Computed values

GFN1-xTB (tight binding) gives B2NAs (No. 115) (-1.6% uniaxial strain along [001]) a ΔE vs. the undeformed cell of 2.597 meV/atom and a uniaxial stress (tension positive) of -5.399 GPa. vdW-DF2 predicts that Mo3WO6 (R3) (remark: doubtful: it includes the strain energy of another functional's geometry) has a formation energy of -1.99 eV atom⁻¹. DFT-PBEsol predicts that Pb3WO6 (No. 12) has a direction-averaged hole mass m_h (harmonic mean) of 0.542 mₑ, a G_H of 22.22 GPa, a Young's modulus (Voigt–Reuss–Hill average) of 61.40 GPa, a highest zone-center phonon frequency of the computed cell of 762.1 cm^-1, a Poisson's ratio from the Hill-averaged bulk and shear moduli of 0.381 and a polycrystalline longitudinal elastic wave velocity v_l of 3.435 km s⁻¹. PET-OMAD-S+D3(BJ) (machine-learned potential) predicts that aluminum monosulfide (No. 166) (remark: without LO-TO splitting) has a highest phonon wavenumber at q = 0 (without LO–TO splitting) of 498 cm^-1. DFT (r2SCAN) gives BaYCuS3 (No. 63) a maximum first-shell bond length around copper of 2.400 Å. TM predicts that Ta2Ru3In (No. 123) has a volume of 15.9 Å3/atom. r2SCAN+D3(BJ) predicts that CaClI (No. 12) (at 0.5 GPa) (remark: without LO-TO splitting) has a highest phonon wavenumber at q = 0 (without LO–TO splitting) of 248 cm^-1. DFT-PBEsol predicts that chromium(II) oxide (No. 131) (remark: not the ground state; without LO-TO splitting) has a highest phonon wavenumber at q = 0 (without LO–TO splitting) of 638 cm^-1. BEEF-vdW gives TaNiB (No. 63) (remark: doubtful: it includes the strain energy of another functional's geometry) a formation energy of -0.61 eV atom⁻¹. OFR2 predicts that Ti2RhSi2 (P4/mbm) (remark: doubtful: it includes the strain energy of another functional's geometry) has a formation energy of -0.88 eV atom⁻¹. DFT-PBEsol predicts that Mg2PbSiP4 (No. 82) has a direction-averaged hole mass m_h (harmonic mean) of 0.297 mₑ, a G_H of 26.51 GPa, a Young's modulus (Voigt–Reuss–Hill average) of 69.73 GPa, an elastic modulus C11 of 90.67 GPa and an elastic modulus C12 of 49.14 GPa. vdW-DF-cx predicts that V3MoW (Cmcm) (remark: doubtful: it includes the strain energy of another functional's geometry) has an enthalpy of mixing ΔH_mix from the I4/mmm end members V3W2 and V3Mo2 of 2.947 meV/atom. HSE03 gives BaNi (P63/mmc) a lowest Γ-point phonon frequency excluding acoustic modes (imaginary reported as negative) of 52.16 cm^-1. DFT (r2SCAN) predicts that Nb5Mn (No. 123) has a unit-cell parameter a of 3.195 Å, a lattice parameter c of 9.842 Å, a mass density of 8.586 g/cm3, an average nearest-neighbor distance of 2.761 Å and a mean bond length at the Mn site for 8-fold coordination of 2.705 Å. TM predicts that KIrTe2 (P-3m1) has a CBM effective mass of 0.29 mₑ. DFT-PBEsol gives Ba3PdAs4 (Immm) a DOS within ~0.2 eV of E_F of 0.325 states/eV per atom, a G_H of 21.37 GPa, a Young's modulus (Voigt–Reuss–Hill average) of 56.05 GPa, a Poisson's ratio from the Hill-averaged bulk and shear moduli of 0.312, a polycrystalline longitudinal elastic wave velocity v_l of 3.676 km s⁻¹ and a transverse wave speed c_T in a polycrystalline solid of 1.923 km s⁻¹. DFT-PBEsol predicts that SnNb2O6 (C2/c) (-3.6% uniaxial strain along [100], other dimensions held) has a ΔE vs. the undeformed cell of 10.16 meV/atom and a uniaxial stress (tension positive) of -7.149 GPa. r2SCAN+SOC predicts that VPd2 (No. 71) has a volume of 14.1 Å3/atom. As measured, VPd2 (Immm) has a volume of 14.18 Å³/atom (diffraction). DFT (r2SCAN) predicts that TaNi (No. 11) has a bulk modulus K of 224 GPa. hybrid DFT (HSE06) gives LaSb2O4Cl (P4/mmm) (on the lattice of LuSb2O4Cl) a theoretical band gap of 1.43 eV. hybrid DFT (HSE06) predicts that Nb3Zn (No. 221) has a formation energy of 0.04 eV atom⁻¹. DFT-PBEsol gives Pd5Sn (No. 12) (remark: without LO-TO splitting) a highest phonon wavenumber at q = 0 (without LO–TO splitting) of 215 cm^-1. r2SCAN+D3(BJ) predicts that Rb2I2BrCl (No. 2) (2 + 2 superlattice) has a direction-averaged hole mass m_h (harmonic mean) of 2.369 mₑ. AM05 gives BaSrMg (F-43m) (remark: without LO-TO splitting) a highest phonon wavenumber at q = 0 (without LO–TO splitting) of 149 cm^-1. DFT-PBEsol predicts that Ta3Co2Rh3 (No. 65) has a theoretical band gap of 0.00 eV. DFT (r2SCAN) gives Hf3TiZr4N2 (No. 69) a volume of 18.0 Å3/atom. SevenNet-0 (machine-learned potential) predicts that Sc6SiGeC2 (No. 225) (+1.6% biaxial strain in the (001) plane) has a lowest Γ-point phonon frequency excluding acoustic modes (imaginary reported as negative) of -108.9 cm^-1. DFT-PBEsol gives CaN6 (Fddd) (on the lattice of SrN6) a theoretical direct gap E_g,dir of 3.335 eV. DFT (r2SCAN) gives Hf2CrMn2Fe (C2/m) (remark: doubtful) a net magnetization of 0.65 Bohr magnetons per atom. DFT (r2SCAN) predicts that lanthanum copper oxysulfide (No. 67) has a formation energy of -2.25 eV atom⁻¹. PET-MAD-S 1.6+D3(BJ) (machine-learned potential) predicts that In3GaSe3S (No. 8) (at 4 GPa) (remark: without LO-TO splitting) has a highest phonon wavenumber at q = 0 (without LO–TO splitting) of 313 cm^-1. DFT (r2SCAN) gives PtNi (No. 166) (-0.5% biaxial strain in the (11-20) plane) a volume of 13.3 Å3/atom.